Simulation summary

crystal; symmetry; system; method; remark; theoretical smallest valence-to-conduction band gap at the same k-point [eV]; lab value
In3GaAl2N6; P3m1; +0.8% uniaxial strain along [11-20]; RPBE; -; 0.509; -
Ga3AlN4; P3m1; +1% biaxial strain in the (0001) plane; HSE06@PBE; -; 3.563; Ga3AlN4 (alloy, P63mc): band gap 3.95 eV (film, 106 nm, 300 K, spectroscopic ellipsometry)
BiSbS3; C2/m; -; HSE06 hybrid DFT; -; 1.099; -
CaH2O2; P-3m1; +1.5% biaxial strain in the (0001) plane; PBE+D3(BJ); -; 4.192; -
HfGe2SiO8; Cmmm, #65; +1.2% uniaxial deformation along [010]; HSE06@PBE; -; 4.147; -
BaPbTi2O6; Pmm2, #25; +3% (100) biaxial strain; r2SCAN meta-GGA; doubtful: it relaxed to a cell whose proportions differ from the given one's by over 8%; 2.656; -
Ga2AlN3; P3m1, #156; -1% (11-20) biaxial strain; HSE06@PBE; -; 3.858; Ga2AlN3 (alloy, P63mc): band gap 4.09 eV (film, photoluminescence peak)
Mg2SSe; R-3m, #166; -; HSE06@PBE; -; 3.774; -